β-SnSe by r²SCAN+rVV10 => lowest optical vibration at Γ -66 cm⁻¹, highest vibration at Γ, with the longitudinal shift 195 cm⁻¹
AsSI (space group No. 14) by r²SCAN+D4 => computed band gap 2.07 eV
cubic K2SiF6 (space group Fm-3m) by DFT-r2SCAN => formation energy -3.42 eV/atom; vs observed: formation enthalpy = -2956 kJ/mol (298 K)
NbO(PO4) (space group No. 129), temperature: 600 by Boltzmann equation in r²SCAN => mean lattice thermal conductivity in r2SCAN at 600 K 6 W/(m K), lattice thermal conductivity in its worst direction at 600 K by the Boltzmann equation in r2SCAN 5.11 W/(m K), ratio of the best direction's lattice thermal conductivity to the worst's at 600 K by the Boltzmann equation in r2SCAN 1.26, mean width of the phonons, as a share of their frequency, at 600 K by the Boltzmann equation in r2SCAN 3.3 %, share of the lattice thermal conductivity that is tunnelling between modes at 600 K by the Boltzmann equation in r2SCAN 8 %
Ba2CaCl6 (space group No. 189) by DFT-HSE06 => computed band gap 5.42 eV
KPO3 (space group Pnma) by DFT-r2SCAN => electronic permittivity by r2SCAN 2.20
NaCaBO3 (space group No. 176) by DFT-r2SCAN => density 2.67 g/cm³, energy above competing phases 40 meV/atom, cohesive energy 5.71 eV/atom
Sb2Se2S (space group No. 166) by DFT-HSE06 => computed band gap 0.16 eV; vs observed: Sb2Se2S (alloy, Pnma): band gap = 1.25 eV (nanostructure, optical absorption)
LaSb2 (space group No. 64) by r²SCAN+rVV10 => density 6.90 g/cm³, energy above competing phases -10 meV/atom, cohesive energy 4.32 eV/atom, states at Fermi level 0.27 per eV per atom
ScCoC2 (space group Amm2) by DFT-r2SCAN => volume 10.4 Å³/atom
ilmenite-type CaSnO3 by DFT-r2SCAN => hole mass in the heaviest direction 4.12 mₑ, holes' distance to the next band at their edge 0.22 eV, electrons' least distance to the next band, among the states near their edge 3.24 eV, holes' least distance to the next band, among the states near their edge 0.00 eV
Tb3Pd4In (space group No. 229) by DFT-r2SCAN => formation energy -0.82 eV/atom
MoPoO4(SeO3) (space group No. 156) by r²SCAN+D4 => net magnetic moment 0.00 μB/atom
Bi2CdGeO6 (space group Cc) by DFT-HSE06 => net magnetic moment 0.00 μB/atom
2H-NbSe2 (space group No. 194) by r²SCAN, for the best-conducting or the mean polarisation => photon energy at which transitions between bands give an ε2 of 1 for the best-conducting or the mean polarisation 0.96 eV
MgH2 (space group No. 141), (100) surface plane by DFT-r2SCAN => surface energy 0.53 J/m2